Formula; Symmetry; Case; Functional; Remark; Result; experiment
[Ga(HO₂)₃(H₂O)₂] in water; -; "trigonal bipyramidal, singlet, ligand bound by 3 O, protonated at O ×3; ligand, in any protonation state: peroxide"; ωB97M-V/SMD//B3LYP-D4 with no outer waters; -; "intrinsic atomic orbital charge on Ga 1.34 e; mean intrinsic atomic orbital charge per HO2 ligand -0.55 e; mean intrinsic atomic orbital charge per water ligand 0.16 e; intrinsic atomic orbital charge on the most positive H 0.442 e"; -
uptake of one C₅H₂F₆O₂ molecule by [Ti(OH)₄(H₂O)₂](aq) to produce [Ti(C₅HF₆O₂)(OH)₃(H₂O)](aq) with loss of 2 H₂O; -; ligand, in any protonation state: hexafluoroacetylacetonate; PBE0-D3(BJ)/SMD//B3LYP-D4 with 12 explicit outer waters; not checked against measurements, and ωB97M-V/SMD's mean absolute error on binding constants is 1.8 log units; log10 of the equilibrium constant at 25 °C 14.9; -
amorphous In-Ga-Zn-O (In:Ga:Zn = 1:4:1); -; nearest metal to an H on metal at an O vacancy holding one H (charge +1); HSE06 ΔSCF on r2SCAN geometries; "not checked against measurements; a learned potential made the glass"; scatter (1σ) of the core-level Ga 2p binding-energy shift (over 5 sites where that is Ga) 0.43 eV; -
CH₃C* → CH₃* + C* on Si-terminated CoSi₂(111); -; -; harmonic transition-state theory on rev-vdW-DF2; "this method missed its lab check on barriers; the surface itself rearranges"; "log10 of the forward rate constant in s⁻¹ (200 °C) -8.3; log10 of the forward rate constant in s⁻¹ (300 °C) -4.7; log10 of the forward rate constant in s⁻¹ (400 °C) -2.1; log10 of the backward rate constant in s⁻¹ (300 °C, per site at unit coverages) 0.1"; -
α-quartz SiO₂; -; As_Si, μ_tot(q = +1) = 0 μB, μ_tot(q = 0) = 1 μB; DD-r2SCAN; "one charge is never the lowest (negative U); such values missed their lab check"; "relaxation energy (charge +1, from the geometry of charge 0) 3.22 eV; Huang Rhys factor (charge +1, from the geometry of charge 0) 94; effective phonon energy (charge +1, along the +1/0 configuration coordinate) 32 meV; relaxation energy (charge 0, from the geometry of charge +1) 2.89 eV; Huang Rhys factor (charge 0, from the geometry of charge +1) 73; effective phonon energy (charge 0, along the +1/0 configuration coordinate) 36 meV"; -
dissociation of CHClI₂ into CHClI and I in the gas phase; -; -; B2GP-PLYP-D3(BJ)//ωB97X-D3(BJ); not checked against measurements; bond dissociation energy at 0 K 1.89 eV; -
a-InGaZnO₄ model prepared by cooling at 270 K/ps; -; "O atom (of a hydroxyl; neighbours Ga at 1.95 Å (which has 4 O), In at 2.29 Å (6 O); H at 0.974 Å; 0.97 Å from the defect) at interstitial H (charge -1; as a hydroxyl; nearest metals Ga at 2.4 Å, In at 2.5 Å, Zn at 2.6 Å, In at 2.7 Å and Zn at 2.7 Å)"; HSE06 on r2SCAN geometries; "such values missed their lab check; a learned potential made the glass; it may ionize in a larger cell; metals trap two of the electrons, and in HSE06 such forms are almost never as stable as charge +1; includes a lasting rearrangement of the glass"; "quadrupole coupling C_Q of ¹⁷O -5.84 MHz; field-gradient asymmetry η 0.61"; -
gas-phase dissociation Mo(cod)(CO)3 → Mo(CO)3 + cod; -; cod: 1,5-cyclooctadiene; B2GP-PLYP-D3(BJ)//ωB97X-D3(BJ); not checked against measurements; bond dissociation energy at 0 K 2.57 eV; -
the gas-phase reaction SiCl(CH3)3 + SiH3OSiOSiH3 → Si(CH3)3(SiCl(OSiH3)2); -; "second reactant: a molecular model of a twofold Si, which is a silylene; surface modeled: silica"; PW6B95-D3(BJ)//ωB97X-D3(BJ); not checked against measurements; reaction enthalpy at 298 K -129.0 kJ/mol; -
reaction SiN(CH3)2* → N(CH3)2* + Si* on Si-terminated TiSi(210) (axes b < c < a); -; -; harmonic transition-state theory on optB88-vdW//rev-vdW-DF2; the same calculation in rev-vdW-DF2 missed its lab check on barriers; "log10 of the forward rate constant in s⁻¹ (200 °C) 5.0; log10 of the forward rate constant in s⁻¹ (300 °C) 6.5; log10 of the forward rate constant in s⁻¹ (400 °C) 7.6; log10 of the backward rate constant in s⁻¹ (300 °C, per site at unit coverages) 9.4"; -
dissociation of adsorbed SiHN(CH₃)₂ into adsorbed SiN(CH₃)₂ and H on Mo(321); -; -; harmonic transition-state theory on optB88-vdW//rev-vdW-DF2; the same calculation in rev-vdW-DF2 missed its lab check on barriers; "log10 of the forward rate constant in s⁻¹ (200 °C) 12.8; log10 of the forward rate constant in s⁻¹ (300 °C) 12.9; log10 of the forward rate constant in s⁻¹ (400 °C) 13.0; log10 of the backward rate constant in s⁻¹ (300 °C, per site at unit coverages) 7.3"; -
clean W(110) surface; -; "reaction MoCl5 → MoCl5* (between the inhibitors) at a full inhibitor layer of iodoethane (bound by EtI → C2H4* + I* + ½ H2; 2.7 per nm²), 1.48 nm² periodic slab model"; rev-vdW-DF2//r2SCAN+rVV10; "not checked against measurements; the inhibitors move aside, over an unknown barrier"; reaction energy (from the separated reactants to the adsorbed products) -2.22 eV; -
amorphous Si₃N₄ substrate covered with NH₂ at 4.3 per nm² and NH at 4.3 per nm²; -; etch step (*N)2(*NH)Si(NH2) + HF(g) → (*N)2SiF(NH2)···*NH2 (HF adding across the Si-N back bond (to *NH)), at the Si that starts bonded to N at 1.71, N at 1.71, N at 1.81 and N at 1.85 Å, 1.16 nm² cell; r2SCAN+rVV10; "its edge-sharing tetrahedra may be unusually reactive; one patch of a glass that a learned potential made; one site of one small amorphous model; other bonds change too; the surface is metastable, as it has a lower form"; zero-point correction to the reaction energy (from the separated reactants to the product) 0.14 eV; -
Tl at the Σ9 (221)[1-10] symmetric tilt grain boundary in fcc Au; -; substituting for Au 1.8 Å from the boundary plane, one solute atom per 0.77 nm²; r2SCAN meta-GGA; this method missed its lab check; segregation energy from a substitutional site in bulk Au (negative if bound) -0.31 eV; -
hydroxylated monoclinic ZrO2(-111), with 4.5 bridging OH per nm²; -; reaction O-H* + Hf(NEtMe)4 → O-Hf(NEtMe)3* + HNEtMe (first ligand exchange), 1.33 nm² cell; rev-vdW-DF2//r2SCAN+rVV10; r2SCAN+rVV10 missed its lab check on barriers; overall barrier (largest rise from any state to a later one, desorption included) 0.38 eV; -
V_O in a TaC(001)/m-HfO₂(001)/TaC(001) stack; -; interface #2, 2.1 Å from the electrode's outermost atomic layer, first shell of 2 Hf and 1 Ta, 7.5×10¹³/cm²; GGA-PBEsol; "one site in one model; includes another atom's leaving its site"; number of Bader electrons that the electrode gains from the defect 1.20; -
amorphous In-Ga-Zn-O (In:Ga:Zn = 1:1:4); -; "O atom (bonded to 1 Ga and 3 Zn; 3.14 Å from the defect) at an O vacancy (charge 0; the missing O was bonded to 1 Ga and 3 Zn; nearest metals Zn at 1.5 Å, Ga at 1.6 Å, Zn at 2.2 Å, Zn at 2.6 Å and Zn at 2.8 Å)"; HSE06 on r2SCAN geometries; "such values missed their lab check; a learned potential made the glass; includes a lasting rearrangement of the glass"; quadrupole coupling C_Q of ¹⁷O 3.15 MHz; -
L11 PtCu; -; (101̄1) surface orientation, in-plane transport direction orthogonal to [1̄21̄0], no grain boundaries, purely diffuse surface scattering; r2SCAN + a Boltzmann size-effect model; "not checked against measurements; its bulk resistivity comes from a calculation that missed its lab check"; "thin-film resistivity at 295 K (5 nm thick) 23.8 μΩ cm; thin-film resistivity at 295 K (10 nm thick) 14.6 μΩ cm; thin-film resistivity at 295 K (20 nm thick) 9.64 μΩ cm"; -
Si(OEt)4 adsorbed on bare RuAl(110); -; undissociated, 1.00 molecules/nm²; r2SCAN+rVV10; at best metastable, as a reacted form is lower in r2SCAN+rVV10; "net Bader charge on the adsorbate -0.93 e; work function change on adsorption -1.25 eV"; -
gaseous MgCp(OtBu); -; -; PBE0-D3(BJ); -; "shortest Mg-C distance (centre to ligand) 2.300 Å; longest Mg-C distance (centre to ligand) 2.304 Å; Mg-O distance (centre to ligand) 1.766 Å; intrinsic atomic orbital charge on the central Mg 1.76 e; Bader charge on the central Mg 1.73 e"; -
NH₂ precursor or reactant on an unpassivated monoclinic HfO₂(001) surface; -; undissociated, 0.95 molecules/nm²; r2SCAN+rVV10; "not checked against measurements; the surface is metastable, as it has a lower form"; adsorption energy (negative if bound) -1.80 eV; -
Si₂H₆* → 2 SiH₃* on the Si-terminated IrSi(011) surface (b < a < c); -; -; RPBE//rev-vdW-DF2; not checked against measurements; reaction energy (each species adsorbed separately) -2.23 eV; -
amorphous indium gallium oxide with an atomic In:Ga ratio of 3:1; -; O atom (neighbours In at 1.99 Å (which has 5 O), In at 2.06 Å (5 O), In at 2.17 Å (6 O)), melt-quench model no. 4, without defects, 1 eV smearing, energy calibration from the experimental ZnO peak position; r2SCAN with half a core hole; "not checked against measurements; a learned potential made the glass"; "peak cross-section of the O K-edge absorption (1st of 2 peaks) 1.05 Mb; peak cross-section of the O K-edge absorption (2nd of 2 peaks) 0.96 Mb"; -
isolated neutral Mo–Au atom pair; -; lowest electronic state found, relative to the separated-atom limit; scalar-relativistic r2SCAN; not checked against measurements; "interaction energy (0.35 Å apart) 11053.3 eV; interaction energy (0.4 Å apart) 7595.9 eV; interaction energy (0.45 Å apart) 5292.7 eV; interaction energy (0.5 Å apart) 3762.2 eV; interaction energy (0.6 Å apart) 2051.7 eV; interaction energy (0.7 Å apart) 1191.4 eV"; -
the gas-phase reaction HMe-amd → CH3NHC(CH3)N + CH3; -; HMe-amd: N,N'-dimethylacetamidine; r2SCAN+rVV10//PBE0-D3(BJ); -; reaction enthalpy at 298 K 294.0 kJ/mol; -
the gas-phase dissociative electron attachment e⁻ + InMe2(dmae) → InMe2 + dmae⁻; -; dmae: 2-dimethylaminoethoxo; ωB97M-V//ωB97X-D3(BJ); not checked against measurements; thermochemical threshold energy at 0 K 2.34 eV; -
bare (100)-oriented silicon surface with asymmetric dimers in a primitive (2×2) pattern; -; "Al atom (in AlCl2; bonded to 2 Cl, and to Si of the surface) of reacted AlMeCl2 (split into AlCl2 (on Si) and CH3 (on Si)), 0.85 nm⁻² coverage"; r2SCAN on r2SCAN+rVV10 geometries; other products may be lower; "Bader charge of Al (ground state) 2.10 e; Bader charge of Al (with the core hole, counting its charge) 1.29 e; adsorbate's gain of Bader electrons with the core hole (which overstates the charge transfer) 1.37"; -
Σ3 [11̄0] asymmetric tilt CSL boundary joining the (551̄) and (117) planes in diamond-cubic germanium; -; -; HSE06 hybrid DFT; "from thin grains and few k-points, so it can be tenths of an eV off; the two grains' band edges are offset, which narrows the gap; may depend on the cell's size"; "computed band gap 0.54 eV; highest occupied level relative to the bulk valence band maximum -0.12 eV; lowest empty level relative to the bulk conduction band minimum -0.21 eV"; -
gas-phase ion-pair formation e⁻ + CF3COMe → CF3⁻ + CH3CO⁺ + e⁻; -; parent molecule: 1,1,1-trifluoroacetone; r2SCAN-D4//ωB97X-D3(BJ); not checked against measurements; thermochemical threshold energy at 0 K 8.87 eV; -
gaseous ReO3F; -; name: fluorotrioxorhenium; PBE0-D3(BJ)//ωB97X-D3(BJ); not checked against measurements; "vertical ionization energy 12.46 eV; adiabatic ionization energy 12.15 eV; vertical electron affinity 1.16 eV; adiabatic electron affinity 1.80 eV; anion vertical detachment energy 2.86 eV"; -
SrSn; Cmcm; with b the longest axis and c the shortest; RPBE; -; "lattice constant a 5.162 Å; lattice constant b 12.358 Å; lattice constant c 4.610 Å"; a = 5.033, b = 12, c = 4.493 Å (diffraction, on the paper's own axes)
gaseous Si(NHtBu); -; name: (tert-butylamido)silicon; ωB97M-V//ωB97X-D3(BJ); -; "Si 3p share of the orbital emptied by vertical ionization 93 %; root-mean-square radius of the orbital emptied by vertical ionization 1.8 Å"; -